Computed values

* K₂S₃(100) surface (space group #36), 10.7 Å film: PBE0@PBE computed electronic band gap 3.24 eV
* PdAuSn₂, (101̄0) slab, about 15 Å thick, with In for the outermost Sn: PBEsol computed electronic band gap 0.00 eV
* TiRu (space group R-3m): LDA computed electronic band gap 0.00 eV [observed: TiRu (B2, Pm-3m): band gap = 0 eV (a metal, no gap)]
* zinc-blende ZnO(110) surface, 6.4 Å film: TPSS computed electronic band gap 1.44 eV [observed: bulk ZnO (zinc blende, F-43m): band gap = 3.27 eV]
* fluorite-type SrCl₂(110) surface, 22.0 Å film: HSE06@PBE computed electronic band gap 5.87 eV [observed: bulk SrCl2 (Fm-3m): band gap = 7.5 eV (Cl K and L2)]
* InGaNAs (space group R3m), (11-20) surface, 3.8 Å film: WC computed electronic band gap 1.78 eV
* AgAlSSe (space group Cc), (010) surface, 4.1 Å film: r2SCAN computed electronic band gap 2.95 eV
* WPb2 (space group P6222), (0001) surface, 7.6 Å film: PBE computed electronic band gap 0.00 eV
* Fe3Ni2 (space group C2/m), (110) surface, 11.3 Å film: PBEsol computed electronic band gap 0.00 eV
* Sb₄S₃Te₃ (space group #8): r2SCAN+D3(BJ) computed electronic band gap 0.20 eV
* Ta, (110) film, about 9 Å thick, with Ti for the outermost Ta: MS2 computed electronic band gap 0.00 eV
* cubic diamond (C): HSE06@PBE computed electronic band gap 5.27 eV [observed: band gap = 5.3 eV (diamond, 0 K)]
* AlBN₂(112̄0) surface (space group #160), 4.3 Å film: PBEsol computed electronic band gap 0.82 eV
* Al₂NP(112̄0) surface (space group #160), 3.4 Å film: PBEsol+D3(BJ) computed electronic band gap 2.66 eV
* B₂NP, (112̄0) slab, about 7 Å thick (on the ordered crystal's own axes): r2SCAN+D4 computed electronic band gap 0.44 eV
* KRbAgAlF₆ (space group #216): HSE06@PBE computed electronic band gap 5.19 eV